DFT results

Formula	Space group	System	Theory	Remark	Result	experiment
Mg2TiSiO6	R3, No. 146	-	DFT-PBE	-	calculated band gap 3.38 eV	-
ZnSn3O4	P4mm, No. 99	-	vdW-DF-cx	-	electron effective mass 0.58 m0	-
wurtzite MgTe	-	-0.75% biaxial strain parallel to (0001)	MACE-MPA-0+D3(BJ) (machine-learned potential)	-	volume 32.8 Å³ per atom	unstrained MgTe (P63mc): volume = 32.42 Å³/atom (diffraction)
BiSbO4	P21/c, No. 14	-1.5% biaxial strain parallel to (001)	SevenNet-l3i5+D3(BJ) (machine-learned potential)	-	E_strained − E_unstrained 2.349 meV atom⁻¹; mean biaxial stress (tension positive) -1.549 GPa	-
Ta3Ag	Pm-3n, No. 223	-	DFT-PBE	-	density of states within about 0.2 eV of the Fermi energy 1.448 states/eV per atom	-
β-Ge3N4	P63/m, No. 176	-	DFT-PBE	-	volume 12.9 Å³ per atom	-
In4Ga3AlN8	Pm, No. 6	-	GFN1-xTB (tight binding)	-	softest optical mode frequency at q = 0 (negative if unstable) 51.69 cm^-1	-
Mg4GeSiO8	P3m1, No. 156	uniaxial [0001] strain of +1.6%	DFT-r2SCAN	-	average lateral strain -0.370 %	-
Ca3Ru2O7	I4/mmm, No. 139	-	SevenNet-0 (machine-learned potential)	without LO-TO splitting	ω_max(Γ) 639 cm^-1	-
KSn2AsBr2	P-6m2, No. 187	under +2.4% shear between [0001] and [11-20]	DFT-PBE	-	E_strained − E_unstrained 0.948 meV atom⁻¹; shear stress 0.395 GPa	-
Mg4SnSiO8	F-43m, No. 216	-	PBE0@PBE	-	calculated lowest direct bandgap 5.486 eV	-
half-Heusler IrMnSb	F-43m, No. 216	-	CHGNet 0.3.0 (machine-learned potential)	-	volume 19.4 Å³ per atom	-
ordered Sn0.5Si0.5O2	Pc, No. 7	+2% biaxial strain parallel to (001)	MACE-MPA-0 (machine-learned potential)	-	volume 16.8 Å³ per atom	-
TaW2Re	F-43m, No. 216	-	PET-OMat-S (machine-learned potential)	-	bulk modulus 283 GPa	-
NiAs-type CrTe	-	under +2.25% shear between [11-20] and [0001]	DFT (LDA)	-	density of states within about 0.2 eV of the Fermi energy 0.737 states/eV per atom; mean Fermi velocity ⟨v_F⟩ 3.699 10⁵ m/s; degree of spin polarisation around E_F 37.36 %; maximum local spin moment 3.376 μ_B; E_strained − E_unstrained 1.789 meV atom⁻¹; shear stress 1.226 GPa	unstrained CrTe (NiAs type, P63/mmc): ordered moment = 2.45 μB (for Cr)
ordered NbAs0.5P0.5	Imm2, No. 44	+0.8% biaxial strain parallel to (001)	vdW-DF-C09	-	volume 16.7 Å³ per atom	-